[SOGGA11-X] Ca2Pb3O8 in C2/m, under 15 GPa: calculated band gap = 4.77 eV
[r²SCAN+D3(BJ)-ATM] Y2C electride in R-3m, (0001)-plane biaxial strain: +0.8%: calculated band gap = 0.00 eV [experiment: unstrained Y2C (R-3m): band gap = 0 eV (metallic, no gap)]
[CAM-B3LYP] CdHg5S2Se4 in P1, -1% biaxial strain in the (001) plane: calculated band gap = 2.47 eV
[HSE06+D3] HfCl2IBr in Pc: calculated band gap = 3.77 eV
[HSE06] NaAg3Cl2I2 in C2: calculated band gap = 2.98 eV
[HLE17] Nb2W3Mo4 in P-3m1, +1% biaxial strain in the (0001) plane: calculated band gap = 0.00 eV
[SCAN] HfZr2 in P-6m2: calculated band gap = 0.00 eV [experiment: HfZr2 (phase not stated): band gap = 0 eV (a metal, no gap)]
[WC] BaCdBiF in P4/nmm (remark: doubtful: the gap is so narrow that the bands may be crossed or inverted): calculated band gap = 0.12 eV
[DD-RSH-CAM] tetragonal PbTiO3 in P4mm, uniaxial strain ∥ [110]: +1.5%: calculated band gap = 3.51 eV
[GLLB-SC] Na2Ga2OSe3 in C2, uniaxial strain ∥ [010]: -0.5%: calculated band gap = 3.49 eV
[HSE06] Ba3OSe2 in P-3m1: calculated band gap = 2.74 eV
[M08-SO] NaInP2Se3S3 in P1: calculated band gap = 4.42 eV
[optB86b-vdW] Cu2NiSiS3Te in Cm: calculated band gap = 0.00 eV
[MS2] Cr3B4 in Immm: calculated band gap = 0.00 eV [experiment: band gap = 0 eV (metallic, no gap)]
[PBEsol] CsKAuAs in Ama2: calculated band gap = 1.12 eV
[MN12-SX] ordered In0.2Ga0.4Al0.4As in Imm2: calculated band gap = 1.37 eV
[HSE06] PbGeSi8 in R3m: calculated band gap = 0.00 eV
[MS-B86bl] CsNaS in P-6m2: calculated band gap = 2.50 eV
[DD-RSH-CAM] Sr4SnTe5 in I4/mmm, uniaxial ε_[001] = +1.5%, ε_⊥ = 0: calculated band gap = 1.21 eV
[HSE06] WGa3 in Pmm2: calculated band gap = 0.00 eV
[HSE06] Ti2TaIr in P42/mmc: calculated band gap = 0.00 eV
[HSE06] Ba2TaSnO6 in P4/mmm: calculated band gap = 0.00 eV
[GW (G₀W₀@PBEsol)] CaMgTl2Cl6 in R-3: calculated band gap = 6.12 eV
[HSE06] LaAu2Zn2 in I4/mmm: calculated band gap = 0.00 eV
[HSE06] NbMo2 in Cmcm, at 2 GPa: calculated band gap = 0.00 eV
[HSE03] Nb3TiCN2 in Immm: calculated band gap = 0.00 eV
[r2SCAN] Bi2Se2Te in Immm: calculated band gap = 0.65 eV [experiment: Bi2Se2Te (alloy, R-3m): band gap = 0.25 eV (ARPES at 10-80 K)]
[HSE06] BaHN in Pnma: calculated band gap = 2.47 eV
[HSE06] Cs2CoS2F in P-3m1, uniaxial ε_[0001] = +2.25%, ε_⊥ = 0: calculated band gap = 2.24 eV
[HSE06] Ti3AgN in P6_3/mmc: calculated band gap = 0.00 eV
[r²SCAN+rVV10+SOC] Ca2IrZn6 in P-3m1: calculated band gap = 0.00 eV
[TASK] CsInS2 in C2/c: calculated band gap = 4.29 eV